Calculations on orthorhombic CuLaO3 (space group Ama2) with HSE06 yield a theoretical direct gap E_g,dir of 2.708 eV. Calculations on a two-dimensional (2D) nanosheet of monoclinic Mo2SeTe3 (space group C2/m) (2 layers) with HSE06 yield a theoretical direct gap E_g,dir of 1.493 eV. Calculations on monoclinic Ga2SeS (space group P2/m) with HISS yield a theoretical direct gap E_g,dir of 2.465 eV and a directionally averaged hole effective mass (harmonic mean) of 0.392 m₀. Calculations on InAl4Sb5 (space group I-4m2) with rev-vdW-DF2 yield a theoretical direct gap E_g,dir of 0.971 eV. Calculations on a (010)-oriented orthorhombic PtNa2S2 surface (space group Immm) (9.9 Å film) with HSEsol yield a theoretical direct gap E_g,dir of 1.396 eV. With HSE06, we obtain for orthorhombic AgHS (space group Ama2) (remark: doubtful: it relaxed to a cell whose proportions differ from the given one's by over 8%) a theoretical direct gap E_g,dir of 1.911 eV. Calculations on a (010) thin film of Sn2SrSe3 (about 11 Å thick (on the ordered crystal's own axes), with S for the outermost Se) with HSE06 yield a theoretical direct gap E_g,dir of 1.504 eV. Calculations on a (010)-oriented orthorhombic Al2In3N2P3 surface (space group Imm2) (5.8 Å film) with PBEsol yield a theoretical direct gap E_g,dir of 0.240 eV. Calculations on cubic RaPo (space group Fm-3m) with HSE12 yield a theoretical direct gap E_g,dir of 2.420 eV and a directionally averaged hole effective mass (harmonic mean) of 0.324 m₀. With HISS, we obtain for a (11-20)-oriented hexagonal AuCaAs surface (space group P63mc) (6.6 Å film) a theoretical direct gap E_g,dir of 2.273 eV. Calculations on rhombohedral SnGe4S2Te3 (space group R3m) with HSE06 yield a theoretical direct gap E_g,dir of 0.962 eV. With HSE06+D3(BJ), we obtain for a sheet of Ta3TeI7 (space group P63mc) (1 layer) a theoretical direct gap E_g,dir of 1.388 eV. Calculations on the (001) surface plane of baryte (barium sulphate) (10.7 Å film) with HSE12 yield a theoretical direct gap E_g,dir of 7.273 eV. With PBEsol, we obtain for a (110)-oriented tetragonal BeCN2 surface (space group I-42d) (8.1 Å film) a theoretical direct gap E_g,dir of 4.376 eV. With HISS, we obtain for the (100) surface of Rb2TiCl4Br2 (space group I4/mmm) (14.3 Å film) a theoretical direct gap E_g,dir of 3.721 eV. With HISS+SOC, we obtain for NaSr3Sb2H (space group Immm) a theoretical direct gap E_g,dir of 1.758 eV and a directionally averaged hole effective mass (harmonic mean) of 0.422 m₀. With LDA, we obtain for a (010)-oriented monoclinic BiInS2 surface (space group P21/m) (11.1 Å film) a theoretical direct gap E_g,dir of 0.445 eV. Measurements on In5P2As3 (alloy, F-43m) find a band gap of 0.79 eV (film, 77 K, photoluminescence). With r2SCAN+SOC, we obtain for monoclinic In5P2As3 (space group C2) a theoretical direct gap E_g,dir of 0.384 eV. With HSE06, we obtain for a (110)-oriented tetragonal germanium monotelluride surface (space group P4/m) (13.8 Å film) a theoretical direct gap E_g,dir of 0.310 eV. With HISS+SOC, we obtain for a (010)-oriented monoclinic Bi3ScSe6 surface (space group P21/m) (8.0 Å film) a theoretical direct gap E_g,dir of 1.329 eV. With HSE06, we obtain for a (010)-oriented monoclinic Cd3O2S surface (space group Cc) (17.0 Å film) a theoretical direct gap E_g,dir of 1.497 eV. Calculations on Sc2InAlN4 (space group P4mm) with HSE06 yield a theoretical direct gap E_g,dir of 1.480 eV. Calculations on a sheet of AuAsTe (space group Pca21) (1 layer) with optB88-vdW yield a theoretical direct gap E_g,dir of 0.779 eV. Calculations on a two-dimensional (2D) nanosheet of monoclinic Zr2Se3Te (space group C2/m) (2 layers) with HSE06+D3 yield a theoretical direct gap E_g,dir of 0.638 eV.